Benchmark for HoPdBi (F-43m)

Lattice constant a: calculated: PBEsol 6.65 Å | experiment: 6.61 Å (half-Heusler, MgAgAs-type, powder, X-ray diffraction); 6.601 Å (300 K, powder X-ray diffraction)